Simulation summary

DFT (PBEsol) predicts that B3P2N (Cmc21) has a ρ_calc of 3.179 g/cm³, a mean nearest-neighbour distance of 1.708 Å, a lattice parameter along the a axis of 8.963 Å, a b of 5.146 Å, a lattice parameter c of 4.911 Å and an average nearest-neighbor distance around N (CN = 4) of 1.611 Å.

DFT (PBEsol) gives HfZrSnGeO8 (Pm) a ρ_calc of 6.976 g/cm³, a mean nearest-neighbour distance of 1.997 Å, a lattice parameter along the a axis of 4.711 Å, a b of 3.152 Å, a lattice parameter c of 9.442 Å and an angle β between the conventional lattice vectors a and c of 90.70 degrees.

PBE+D3(BJ) predicts that ordered GaTe0.5Se0.125S0.375 (P3m1) has a ρ_calc of 4.955 g/cm³, a mean nearest-neighbour distance of 2.484 Å, a lattice parameter along the a axis of 3.872 Å, a lattice parameter c of 32.09 Å, an average nearest-neighbor distance around Se (CN = 3) of 2.506 Å and an average nearest-neighbor distance around S (CN = 3) of 2.429 Å.

DFT (PBE) gives La2YScO6 (Pm) a ρ_calc of 5.029 g/cm³, a mean nearest-neighbour distance of 2.159 Å, a lattice parameter along the a axis of 6.343 Å, a b of 4.048 Å, a lattice parameter c of 6.757 Å and an angle β between the conventional lattice vectors a and c of 105.0 degrees.

DFT (PBEsol) gives CaCu5-type LaCo5 (P6/mmm) a ρ_calc of 8.726 g/cm³, a mean nearest-neighbour distance of 2.494 Å, a lattice parameter along the a axis of 4.926 Å, a lattice parameter c of 3.925 Å and an average nearest-neighbor distance around Co (CN = 6) of 2.432 Å. In experiments on it, the density is 8.03 g/cm³ (approximate) and a = 5.109, c = 3.967 Å (293 K, time-of-flight neutron powder diffraction).

DFT (PBEsol) gives ordered MgIn2Sb0.5As0.5 (Cc) a ρ_calc of 5.954 g/cm³, a mean nearest-neighbour distance of 2.824 Å, a lattice parameter along the a axis of 10.96 Å, a b of 8.041 Å, a lattice parameter c of 9.495 Å and an angle β between the conventional lattice vectors a and c of 110.1 degrees.

DFT (PBEsol) predicts that Pb4Hf3ZrO12 (I4mm) has a ρ_calc of 9.694 g/cm³, a mean nearest-neighbour distance of 2.130 Å, a lattice parameter along the a axis of 8.206 Å, a lattice parameter c of 8.382 Å, an average nearest-neighbor distance around Hf (CN = 6) of 2.074 Å and an average nearest-neighbor distance around Zr (CN = 6) of 2.090 Å.

DFT (PBE) gives ordered Al0.5In1.5O3 (R3) a ρ_calc of 6.485 g/cm³, a mean nearest-neighbour distance of 2.017 Å, a lattice parameter along the a axis of 5.392 Å, a lattice parameter c of 14.26 Å and an average nearest-neighbor distance around In (CN = 6) of 2.219 Å.

r2SCAN meta-GGA gives ScIn3Al2N6 (Cm) a ρ_calc of 5.384 g/cm³, a mean nearest-neighbour distance of 2.014 Å, a lattice parameter along the a axis of 12.26 Å, a b of 3.383 Å, a lattice parameter c of 8.081 Å and an angle β between the conventional lattice vectors a and c of 103.9 degrees.

r2SCAN meta-GGA gives Cd3SeS2 (Imm2) a ρ_calc of 5.019 g/cm³, a mean nearest-neighbour distance of 2.562 Å, an average nearest-neighbor distance around Se (CN = 4) of 2.647 Å and an average nearest-neighbor distance around S (CN = 4) of 2.550 Å.

DFT (PBEsol) gives MgPtMnO4 (Imma) a ρ_calc of 6.960 g/cm³, a mean nearest-neighbour distance of 1.958 Å, a lattice parameter along the a axis of 5.714 Å, a b of 6.022 Å, a lattice parameter c of 9.384 Å and an average nearest-neighbor distance around Mn (CN = 6) of 2.054 Å.

r2SCAN meta-GGA gives Ag2SbPS6 (Cm) a ρ_calc of 3.970 g/cm³, a mean nearest-neighbour distance of 2.228 Å, a lattice parameter along the a axis of 11.78 Å, a b of 7.141 Å, a lattice parameter c of 6.853 Å and an angle β between the conventional lattice vectors a and c of 125.6 degrees.

DFT (PBEsol) predicts that ordered Sn0.375Si0.625 (P-43m) has a ρ_calc of 4.118 g/cm³, a mean nearest-neighbour distance of 2.468 Å, a lattice parameter along the a axis of 5.850 Å, an average nearest-neighbor distance around Si (CN = 4) of 2.508 Å and an average nearest-neighbor distance around Sn (CN = 4) of 2.581 Å.

DFT (PBEsol) gives BaPbSr2Sn4O12 (P4/mmm) a ρ_calc of 7.230 g/cm³, a mean nearest-neighbour distance of 2.205 Å, a lattice parameter along the a axis of 5.776 Å, a lattice parameter c of 8.169 Å, an average nearest-neighbor distance around Ba (CN = 12) of 2.914 Å and an average nearest-neighbor distance around Pb (CN = 12) of 2.909 Å.

DFT (PBE) predicts that MgSn2Pb2Se3Te2 (Cm) has a ρ_calc of 6.510 g/cm³, a mean nearest-neighbour distance of 2.916 Å, a lattice parameter along the a axis of 13.73 Å, a b of 6.268 Å, a lattice parameter c of 9.721 Å and an angle β between the conventional lattice vectors a and c of 134.5 degrees.

DFT (PBEsol) gives Cs4H4Se3SO16 (P1) a ρ_calc of 3.661 g/cm³, a mean nearest-neighbour distance of 1.620 Å, a lattice parameter along the a axis of 5.980 Å, a b of 8.301 Å, a lattice parameter c of 10.04 Å and an average nearest-neighbor distance around S (CN = 4) of 1.497 Å.

PBE+D3(BJ) predicts that HfZrTaVTe8 (P2/m) has a ρ_calc of 7.944 g/cm³, a mean nearest-neighbour distance of 2.799 Å, a lattice parameter along the a axis of 6.521 Å, a b of 3.763 Å, a lattice parameter c of 12.97 Å and an angle β between the conventional lattice vectors a and c of 90.14 degrees.

r2SCAN meta-GGA predicts that ordered Hf0.5Zr0.5SnO4 (Pmm2) has a ρ_calc of 4.295 g/cm³, a mean nearest-neighbour distance of 1.976 Å, a lattice parameter along the a axis of 4.005 Å, a b of 6.476 Å, a lattice parameter c of 9.466 Å and an average nearest-neighbor distance around Hf (CN = 5) of 2.022 Å.

DFT (PBEsol) predicts that BaSr2Zr2Nb2O12 (R3m) has a ρ_calc of 5.432 g/cm³, a mean nearest-neighbour distance of 2.135 Å, a lattice parameter along the a axis of 5.769 Å, a lattice parameter c of 27.77 Å, an average nearest-neighbor distance around Sr (CN = 12) of 2.841 Å and an average nearest-neighbor distance around Ba (CN = 12) of 2.886 Å.

DFT (PBEsol) gives NaLaZn3CdP4 (Pm) a ρ_calc of 4.976 g/cm³, a mean nearest-neighbour distance of 2.523 Å, a lattice parameter along the a axis of 6.908 Å, a b of 4.098 Å, a lattice parameter c of 7.006 Å and an angle β between the conventional lattice vectors a and c of 90.24 degrees.

DFT (PBE) gives ordered MgSn0.5Si0.5N2 (P21) a ρ_calc of 4.203 g/cm³, a mean nearest-neighbour distance of 1.914 Å, a lattice parameter along the a axis of 5.669 Å, a b of 5.186 Å, a lattice parameter c of 6.758 Å and an angle β between the conventional lattice vectors a and c of 90.38 degrees.

DFT (PBEsol) predicts that ordered Zn0.5Cd0.5Te (Pmc21) has a ρ_calc of 5.817 g/cm³, a mean nearest-neighbour distance of 2.673 Å, an average nearest-neighbor distance around Cd (CN = 4) of 2.800 Å and an average nearest-neighbor distance around Zn (CN = 4) of 2.639 Å.

DFT (PBE) predicts that AgSb (P4/mmm) has a ρ_calc of 8.315 g/cm³, a mean nearest-neighbour distance of 3.159 Å, an average nearest-neighbor distance around Ag (CN = 12) of 3.191 Å and an average nearest-neighbor distance around Sb (CN = 12) of 3.191 Å.

DFT (PBE) predicts that ordered Zn0.875Cd0.125S0.5Se0.375Te0.125 (Pm) has a ρ_calc of 4.745 g/cm³, a mean nearest-neighbour distance of 2.424 Å, a lattice parameter along the a axis of 6.988 Å, a b of 4.037 Å, a lattice parameter c of 13.39 Å and an angle β between the conventional lattice vectors a and c of 99.94 degrees.